- TaTiHf4Nb2Si8 in Cmmm: TPSS calculated VBM–CBM gap 0.00 eV
- SnGeSb2Te5 in Cm: HSEsol calculated VBM–CBM gap 0.00 eV
- orthorhombic barium fluoride in Pnma: RPBE+D3 calculated VBM–CBM gap 7.33 eV [measured: BaF2 (Fm-3m): band gap 10.5 eV]
- B20 cobalt monogermanide(001) surface in P213, 7.0 Å slab: r2SCAN calculated VBM–CBM gap 0.00 eV [measured: bulk CoGe (P213): band gap 0 eV (metallic, no gap)]
- cinnabar cadmium telluride(10-10) surface, 9.1 Å slab: PBE+D3(BJ) calculated VBM–CBM gap 0.64 eV [measured: bulk CdTe (phase not stated): band gap 1.5 eV (rounded value)]
- MgZnO2 in R-3m, (10-10) surface, 4.3 Å film: HSE06@PBE calculated VBM–CBM gap 2.52 eV [measured: MgZnO2 (alloy, P63mc): band gap 4.5 eV (film)]
- TiWSi4 in F222, (110) surface, 8.1 Å film: vdW-DF2 calculated VBM–CBM gap 0.00 eV
- ordered Ba0.5Sr0.5F2(11-20) surface in R-3m, 8.6 Å slab: HSE06@PBE calculated VBM–CBM gap 7.45 eV
- EuAg2Au3 in P6/mmm: PBEsol calculated VBM–CBM gap 0.00 eV
- ordered CaSe0.5Te0.5(11-20) surface in R-3m, 4.4 Å slab: PBE calculated VBM–CBM gap 2.41 eV
- Rb2NiF6 in Fm-3m: PBE calculated VBM–CBM gap 1.87 eV
- rock-salt lead telluride(001) surface, 12.9 Å slab: HSE06@PBE calculated VBM–CBM gap 1.42 eV [measured: bulk PbTe (rock salt, Fm-3m): band gap 0.32 eV (300 K, earlier experiment)]
- WReS4, sheet: HSEsol calculated VBM–CBM gap 0.00 eV
- ordered MgSe0.4Te0.6(100) surface in C2/m, 9.2 Å slab: rSCAN calculated VBM–CBM gap 2.04 eV
- ruthenium dioxide(001) surface in P42/mnm, 7.8 Å slab: PBEsol calculated VBM–CBM gap 0.00 eV [measured: bulk RuO2 (rutile, P42/mnm): band gap 0 eV (metallic, no gap)]
- ordered In0.75Ga0.25S, free-standing 2D crystal: HSE06 calculated VBM–CBM gap 2.89 eV
- NaCoF4(010) surface in Cmmm, 3.6 Å slab: PBEsol (remark: doubtful: the gap is so narrow that the bands may be crossed or inverted) calculated VBM–CBM gap 0.11 eV
- thallium iodide, (110)-oriented film, slab thickness of about 15 Å: HSE06@PBE calculated VBM–CBM gap 2.03 eV
- NbRuSb half-Heusler(110) surface, 8.7 Å slab: HSE06@PBE calculated VBM–CBM gap 0.50 eV
- B2NP(11-20) surface in P3m1, 5.8 Å slab: HSE06@PBE calculated VBM–CBM gap 1.61 eV
- ordered Sc0.5Ga0.5N(11-20) surface in P3m1, 10.1 Å slab: r2SCAN calculated VBM–CBM gap 2.32 eV
- Janus SnSSe, free-standing 2D crystal, 2 monolayers: r2SCAN calculated VBM–CBM gap 1.11 eV [measured: SnSSe (alloy, P-3m1): band gap 1.59 eV (nanostructure, diffuse reflectance)]
- MgAg2GeTe4 in C2: r2SCAN+D3(BJ) calculated VBM–CBM gap 0.56 eV
- ordered Ga0.8Al0.2N in I-4: HSE06@PBE calculated VBM–CBM gap 3.51 eV [measured: Ga0.8Al0.2N (alloy, P63mc): optical gap 3.88 eV (film, n-type, on sapphire, from transmission cut-off near 320 nm, nominal composition, optical transmission)]